Simulation summary

ordered Sn0.125Ge0.75Si0.125 (P3m1); r2SCAN (remark: without LO-TO splitting); highest-frequency Γ mode without LO–TO splitting 367 cm⁻¹
H1 Na1 Se1 Zn1 (R-3m), +1.5% equibiaxial strain in (11-20), other strain components zero; rev-vdW-DF2; E(ε) − E(0) 1.776 meV/atom; avg. in-plane stress (+ = tension) 1.054 GPa
Ga3BNAs3 (Amm2); PBEsol; softest optical mode frequency at q = 0 (negative if unstable) 70.95 cm⁻¹
Hf2 N4 Ti1 Zr1 (Pmm2); HSE06; mean density of states in a window of roughly ±0.2 eV centred on EF 0.271 states/eV per atom
Mo3 Ta1 W2 (P2/m); PBEsol; softest optical mode frequency at q = 0 (negative if unstable) 120.6 cm⁻¹; electron-phonon interaction constant lambda 0.250; electron mean free path (EMFP) at 300 K 19.55 nm
Al1 F9 Sc2 (P-3m1), (0001) biaxial strain, ε = -0.8%; r2SCAN (remark: without LO-TO splitting); highest-frequency Γ mode without LO–TO splitting 707 cm⁻¹
S3 Sc2 (C2/m); RS-DDH; calculated energy gap 2.0 eV [measured: S3 Sc2 (Fddd): band gap = 2.53 eV (powder, diffuse reflection spectroscopy)]
HgBiSb (P3m1); HSE06; cell volume per atom 32 Å3/atom
ordered Cd0.25Zn0.75Te (P-4m2), +1.6% equibiaxial strain in (001), other strain components zero; LDA; E(ε) − E(0) 4.815 meV/atom; avg. in-plane stress (+ = tension) 1.592 GPa
Cu2 O3 S1 Sc2 (Cm); SevenNet-0 (machine-learned potential); bulk modulus B 80 GPa
Ti2TaSb (P4/mmm); TPSS; cell volume per atom 18 Å3/atom
In1 N3 Sc2 (Immm); BEEF-vdW (remark: without LO-TO splitting); highest-frequency Γ mode without LO–TO splitting 533 cm⁻¹